Calculated properties

1. Nb4V2Mo3 (P-3m1), -2% biaxial strain in the (0001) plane: OFR2 computed band gap 0.0 eV
2. C2N2S2Se (Pnma, #62), (001) plane strained biaxially by +3.6%: HSE06+D3(BJ) computed band gap 3.2 eV
3. Pt2Ni3TiAl6 (Amm2, #38): PBEsol computed band gap 0.0 eV
4. Mo3Ir2NiSi3 (P3m1, #156), at the lattice parameters of Mo3Co2NiSi3: LAK computed band gap 0.0 eV
5. MnB (Cmcm), +1.6% biaxial strain in the (010) plane: HISS computed band gap 0.0 eV; vs experiment: unstrained MnB (Pnma): band gap = 0 eV (a metal, no gap)
6. CuNb13O33 (C2/m, #12), (100) plane strained biaxially by +4.5%: PBEsol computed band gap 0.8 eV
7. HgSc4As4Se (R3m): HSE06 computed band gap 2.1 eV
8. In2AlSbAs2 (Imm2, #44): HSE06 computed band gap 0.6 eV
9. CrGaB2O6 (R-3): AK13 computed band gap 2.9 eV
10. InBr (Cmcm, #63): GW (G0W0 from LDA) computed band gap 1.3 eV; vs experiment: band gap = 2.13 eV (single crystal, 2 K, wavelength-modulated absorption)
11. TaTi2Cr4Mo (Pmmm, #47): HSE06 computed band gap 0.0 eV
12. In2GaSbAs4 (I-42m, #121), at the lattice parameters of In2GaAlAs4: TM computed band gap 0.0 eV
13. L10 NiPt (P4/mmm), -1.2% biaxial strain in the (100) plane: r2SCAN computed band gap 0.0 eV; vs experiment: unstrained Pt0.5Ni0.5 (alloy, disordered fcc, Fm-3m): band gap = 0 eV (a metal, no gap)
14. CaPt2GaSi (P4/nmm, #129): r2SCAN computed band gap 0.0 eV
15. TiMo3S6Te2 (P3m1, #156), (0001) plane strained biaxially by +1.6%: LDA computed band gap 0.0 eV
16. CdSn3S4 (R-3m), on the lattice of CdSn3Se4: HSE06 computed band gap 0.6 eV
17. Mn2As2O7 (C2/m), spins ferromagnetic: M11 computed band gap 9.2 eV
18. CrMnPt4Al2 (P4mm, #99): HSE06 computed band gap 0.0 eV
19. MgIn2S4 (P63mc), +1% uniaxial strain along [1-100], other dimensions held: LDA computed band gap 0.4 eV
20. Sr4As2ClBr (Imma): HSE06 computed band gap 1.3 eV
21. Ba2MnS3 (Pnma): HSE06 (remark: not the ground state) computed band gap 2.3 eV
22. TeAsI (Cm, #8), Pm atomic arrangement with 50% mixed pairs: HSE06+D3 computed band gap 1.4 eV
23. COSe (R3m, #160), at the lattice parameters of COS: PBEsol computed band gap 3.7 eV
24. KAgCl3 (R-3c, #167), (0001) plane strained biaxially by -0.8%: LDA computed band gap 0.0 eV
25. Mn3FeB3C (Pm), +2.4% biaxial strain in the (001) plane: PBEsol computed band gap 0.0 eV
26. RhCo3C (Pm-3m, #221): SCAN+rVV10 computed band gap 0.0 eV
27. In8N4P2SbAs (Cm, #8): vdW-DF-cx computed band gap 0.0 eV
28. V2Pd3 (I4/mmm, #139), under uniaxial strain of -1.5% in the [110] direction: BLYP computed band gap 0.0 eV
29. BeCd5S6 (P3m1, #156): HSE06 computed band gap 2.3 eV
30. La4GeTeSe2 (I4/mmm, #139): HSE06 computed band gap 0.0 eV
31. TiBr2Cl (Amm2), +1% biaxial strain in the (100) plane, other dimensions held: HSE06+D3 computed band gap 1.7 eV
32. RuC (Immm, #71): HSE06 computed band gap 0.0 eV